Simulation summary

At the DFT-LDA level, Al2Mg (11-20) (P-3m1, trigonal) (d_slab = 4.4 Å) shows a work function of 4.0 eV.

At the MACE-MPA-0 (machine-learned potential) level, a 2D form of VTa3Se8 (C2/m, monoclinic) (number of layers: 1) (remark: doubtful: it includes the strain energy of another functional's geometry) shows an energy of formation of -0.8 eV/atom.

According to r2SCAN meta-GGA, half-Heusler titanium cobalt antimonide has a volume of 17 Å³/atom.

According to LAK, Mo2WNbS8 (Pmm2, orthorhombic) (remark: doubtful: it includes the strain energy of another functional's geometry) has an energy of mixing from WMoS4 and NbMoS4 in the Pmmn structure of 8.581 meV/atom.

According to PBE+D3(BJ), chromous bromide (C2/m, monoclinic) (remark: not the ground state) has a mean spacing of the layers of 6.136 Å.

Measurements on LiGaS2 (Pna21) find a volume of 20.01 Å³/atom (diffraction). According to SevenNet-0 (machine-learned potential), lithium gallium disulfide (Pna2_1, orthorhombic) has a volume of 21 Å³/atom.

At the GGA-PBE level, copper aluminium ditelluride (R-3m, rhombohedral) shows an energy of formation of -0.1 eV/atom.

At the HSE06 hybrid DFT level, BaSi6N8O (Cm, monoclinic) shows a calculated widest gap near the Fermi level of 5.646 eV and a calculated gap between filled and empty levels of 5.646 eV.

At the GGA-PBEsol level, B3 titanium(IV) carbide (110) (d_slab = 8.3 Å) shows an electron affinity of 3.4 eV.

At the r2SCAN meta-GGA level, SnNi3 (100) (Pmmn, orthorhombic) (d_slab = 8.4 Å) (remark: doubtful) shows a density of states within about 0.2 eV of the Fermi level of 0.921 states/eV per atom.

When TiO2 (phase not stated) is measured, the band gap is 3.0 eV (298 K). According to r2SCAN meta-GGA, titanium(IV) oxide (Pnma, orthorhombic) has a calculated widest gap near the Fermi level of 3.397 eV and a calculated gap between filled and empty levels of 3.397 eV.

At the GGA-PBEsol level, a neutral In monovacancy (12-fold site) in In4Au (I4/mmm, tetragonal) (25-atom supercell) shows a density of states within about 0.4 eV of the Fermi level of 0.415 states/eV per atom.

At the GGA-PBEsol level, Ge2SiN4 (010) (P2_1/m, monoclinic) (d_slab = 6.1 Å) shows an electron affinity of 4.9 eV.

According to MACE-MPA-0 (machine-learned potential), monoclinic gallium sesquioxide (110) (d_slab = 12.0 Å) (remark: doubtful: the cells may differ in a second way, such as a distortion that only some of them made, so their differences needn't come from the stated change) has a surface energy of 1.4 J/m2.

According to DFT-LDA, a 2D form of GeBiSbTe4 (Cm, monoclinic) (2L) (remark: doubtful) has a work function of 5.4 eV.

At the r2SCAN meta-GGA level, a neutral Pb-on-Te antisite in PbCdSeTe (R3m) (28-atom cell) (remark: doubtful: the moment doesn't fit the electron count, so bands are partly filled on this k-mesh) shows a net spin moment of the cell of 0.822 μB and a largest spin moment on one atom of 0.147 μB.

At the WC level, cobalt monoboride (010) (Pnma, orthorhombic) (d_slab = 4.6 Å) (remark: doubtful) shows a density of states within about 0.2 eV of the Fermi level of 0.435 states/eV per atom.

According to DFT-LDA, FeCoNi (C2/m) has an energy of formation of 0.0 eV/atom.

At the GGA-PBEsol level, a Zn dopant on a Bi site (site 2 of 2) in TiBi2MgS6 (R3, rhombohedral) (1-in-6 replacement) shows a substitution energy of 0.6 eV.

At the DFT-LDA level, ordered In0.25Ga0.75Te (I-42m, tetragonal) shows an energy of formation of -0.2 eV/atom.

According to GGA-PBE, iron monoxide (101) (P4_2/mmc, tetragonal) (d_slab = 4.9 Å) (remark: not the ground state) has a surface energy of 0.1 J/m2.

At the GGA-PBEsol level, In5N2As3 (R3m, rhombohedral) (remark: without LO-TO splitting) shows a top optical phonon of 496 cm-1.

At the GGA-PBE level, NbMoTa2S8 (Pmmm) shows a density of states within about 0.4 eV of the Fermi level of 0.560 states/eV per atom, a spin polarisation near the Fermi level of 2.62 % and a largest spin moment on one atom of 0.517 μB.

At the r2SCAN meta-GGA level, AlNaSi (100) (P4/nmm, tetragonal) (d_slab = 4.1 Å) shows an electron affinity of 2.7 eV.